DFT results

According to DFT (LDA), CdZn<sub>4</sub>S<sub>2</sub>Te<sub>3</sub> in Cm, no. 8 has a theoretical energy band gap of 0.71 eV.
At the PBEsol+SOC level, CuMnAs in P4/nmm, no. 129 (ε<sub>biax</sub> = -3% in the (001) plane) (remark: not the ground state) shows a mean density of states in a window of roughly ±0.2 eV centred on E<sub>F</sub> of 0.672 states/eV per atom, a largest atomic spin magnetic moment of 2.424 μB and a largest single-atom μ<sub>orb</sub> (magnitude) of 0.013 μB. Experiment gives CuMnAs (tetragonal Cu2Sb type, P4/nmm) an ordered moment of 3.6 μB (film, for Mn, 300 K, neutron diffraction).